Computed values

| crystal | symmetry | system | theory | remark | result | expt. |
|---|---|---|---|---|---|---|
| WNbS2Te2 | #156 | -1% [11-20] uniaxial strain | rev-vdW-DF2 | - | volume 23 Å³ per atom | - |
| CdS | P63mc | - | PET-MAD-S 1.6 (machine-learned potential) | - | volume 25 Å³ per atom | CdS (F-43m): volume = 24.81 Å³/atom (diffraction) |
| CdAs2O6 | P-31m | +1% biaxial strain in the (0001) plane | PBEsol | without LO-TO splitting | top optical phonon 715 cm⁻¹ | - |
| MoSi2-type Hf2Cu | - | (001) plane strained biaxially by -1.6% | r²SCAN | - | strain normal to the (001) plane 1.795 % | - |
| hafnium zirconium titanium nitride (HfZr2Ti3N6) | #156 | (11-20) plane strained biaxially by +1% | LDA | - | density of states within about 0.4 eV of the Fermi level 0.389 states/eV per atom | - |
| lanthanum aluminum germanide (La3AlGe) | #221 | - | PBE | - | density of states within about 0.2 eV of the Fermi level 1.108 states/eV per atom; shear modulus (Hill average) 20.00 GPa; Young's modulus (Hill average) 51.16 GPa; elastic constant C11 96.73 GPa; elastic constant C12 9.50 GPa; elastic constant C44 11.14 GPa | - |
| wurtzite indium(III) antimonide | - | uniaxial strain ∥ [1-100]: +2.4%, transverse dimensions constant | PET-OMat-S (machine-learned potential) | - | lowest optical phonon at the zone centre (negative if imaginary) 31.14 cm⁻¹ | - |
| Ti2RuFe intermetallic | #123 | - | PBE | - | volume 14 Å³ per atom | - |
| IrS2 (iridium(IV) sulfide) | #194 | - | optB88-vdW | - | calculated band gap 0.0 eV | IrS2 (orthorhombic, Pnma): optical gap = 0.9 eV (polycrystal, p-type) |
| TiNbGe2 | Amm2 | - | PBEsol | - | density of states at the Fermi level 0.457 states/eV per atom; mean Fermi velocity 5.615 10⁵ m/s; shear modulus (Hill average) 43.82 GPa; Young's modulus (Hill average) 119.7 GPa; Poisson's ratio (Hill average) 0.366; longitudinal speed of sound in a polycrystal 5.315 km/s | - |
| In2B2N3As | Pmm2 | - | PBE | - | density 5.456 g/cm³; mean distance to the nearest neighbour 1.865 Å; lattice constant a 2.758 Å; lattice constant b 3.093 Å; lattice constant c 13.14 Å; mean distance from the In site to its first shell of neighbours 2.171 Å | - |
| Hf3ZrO8 | P1 | +1.5% shear strain between [010] and [001] | HSE06@PBE | - | calculated smallest direct gap 5.879 eV | - |